Calculated properties

Sn2CSiO8 (space group C2), +3% biaxial strain in the (100) plane / PET-OMat-S (machine-learned potential) / E_strain 3.424 meV/atom / mean in-plane normal stress in the tension-positive convention 1.339 GPa
Hf2Zr3Se10 (space group C2/m), -0.75% uniaxial strain along [010] / PBE (remark: doubtful) / density of states N(E) averaged over approximately EF ± 0.4 eV 0.335 states/eV per atom
Fe6SnGe2Si3 (space group P3m1, No. 156), +2.4% uniaxial strain along [0001] / SevenNet-0 (machine-learned potential) / V/N 14.1 Å³ per atom
LiBO2 (space group P21/c) / revTPSS / V/N 9.2 Å³ per atom [measured: volume = 9.26 Å³/atom (diffraction)]
ordered Sc0.25In0.5Al0.25N (space group P4mm, No. 99), +0.8% uniaxial strain along [110] / PET-OMAD-S (machine-learned potential) / V/N 11.4 Å³ per atom
GeBiSbTe4, two-dimensional crystal / PBEsol (remark: doubtful) / ionization energy 5.11 eV
Rh5B4 (space group P6_3/mmc, No. 194), +2% uniaxial strain along [11-20] / PBEsol / lattice constant a 3.324 Å / cell parameter along the c axis 19.82 Å / crystal density 9.661 g/cm³ / average nearest-neighbour interatomic distance 2.108 Å / shortest Rh–X distance (X in the first shell) 2.063 Å / distance from Rh to its farthest first-shell neighbor 2.301 Å [measured: unstrained Rh5B4 (P63/mmc): a = 3.306, c = 20.394 Å (diffraction); unstrained Rh5B4 (hexagonal, P63/mmc): density = 9.6 g/cm³ (theoretical density from lattice)]
GeSc2Se4 (space group I-4m2) / B3PW91 / computed direct band gap 1.851 eV
SrCa2F6 (space group P-3m1), -3.6% biaxial strain in the (0001) plane / PBEsol / E_strain 15.43 meV/atom / mean in-plane normal stress in the tension-positive convention -5.031 GPa
2H-SiC, +1.5% biaxial strain in the (0001) plane / PBE+D3(BJ) (remark: without LO-TO splitting) / highest phonon wavenumber at q = 0 (without LO–TO splitting) 830 cm^-1 [measured: unstrained SiC (3-layer polytype, F-43m): highest zone-centre phonon = 795 cm⁻¹ (Raman)]
ordered Ge0.3125Si0.6875 (space group Pm, No. 6) / PBE0@PBE / computed direct band gap 1.762 eV
W3PtSi5 (space group Imm2) / PBE / density of states N(E) averaged over approximately EF ± 0.2 eV 0.509 states/eV per atom
Mg3Al4 (space group C2/m), +1% biaxial strain in the (001) plane / rev-vdW-DF2 / DOS at EF 0.387 states/eV per atom
CrMnPAs (space group P3m1, No. 156) / PBE / density of states N(E) averaged over approximately EF ± 0.2 eV 0.772 states/eV per atom / average electron speed at the Fermi level 3.034 10⁵ m/s / spin polarization P close to the Fermi level 6.35 % / maximum spin magnetic moment on a single atom 2.058 μB
TiV3O8 (space group P2/m, No. 10) / HSE06 / maximum spin magnetic moment on a single atom 0.854 μB
KLaRu2O6 (space group P4/mmm, No. 123), -1.2% uniaxial strain along [001] / SevenNet-0 (machine-learned potential) / V/N 12.5 Å³ per atom
Pb4C3Ge (space group Amm2, No. 38), -3% biaxial strain in the (010) plane / rev-vdW-DF2 / V/N 22.2 Å³ per atom
MoCrO6 (space group Amm2), -1.5% biaxial strain in the (001) plane / r2SCAN / V/N 14.0 Å³ per atom
WPt (space group P4/nmm, No. 129) / r2SCAN+rVV10 (remark: doubtful: it includes the strain energy of another functional's geometry) / E_form -0.17 eV per atom
HgIn (space group R-3m, No. 166), -1.5% biaxial strain in the (0001) plane / PBE / V/N 27.0 Å³ per atom [measured: unstrained HgIn (R-3m): volume = 24.25 Å³/atom (diffraction)]
PdNiSi2 (space group Pmn2_1, No. 31) / PBEsol / density of states N(E) averaged over approximately EF ± 0.2 eV 0.292 states/eV per atom
ordered ScIn0.5Ga0.5O3 (space group P-3m1, No. 164), -2% biaxial strain in the (0001) plane / PBEsol / computed E_gap 2.44 eV
ordered Sn0.5Si0.5O2 (space group Cmmm, No. 65) / RPBE / computed E_gap 1.85 eV
Ge3Si (space group P3m1) / B3PW91 / computed E_gap 1.22 eV
GdAu4B (space group P6/mmm, No. 191) / PBE+U / E_form -0.17 eV per atom
RuCoSi4 (space group R-3m, No. 166) / PBE / computed E_gap 0.00 eV
MgZnO2 (space group Cm), -2.4% uniaxial strain along [010] / r2SCAN (remark: doubtful) / orientationally averaged effective hole mass (harmonic average) 1.003 m_0
Sb2Te2Se, sheet, +4% biaxial strain in its plane / PBEsol / EA 4.57 eV
Sb2Te3, two-dimensional crystal / HSE03 / ionization energy 5.10 eV
Ca2BiNbO6 (space group Amm2, No. 38) / SevenNet-0 (machine-learned potential) / V/N 22.1 Å³ per atom
ordered Ta3Sn0.5Ge0.5 (space group Pm-3, No. 200) / PBEsol / density of states N(E) averaged over approximately EF ± 0.2 eV 1.142 states/eV per atom
PbFeO2 (space group P4/mmm, No. 123) / PBEsol / second-order elastic constant C12 116.3 GPa / second-order elastic constant C13 83.57 GPa / second-order elastic constant C33 202.5 GPa / second-order elastic constant C44 32.71 GPa / maximum spin magnetic moment on a single atom 3.356 μB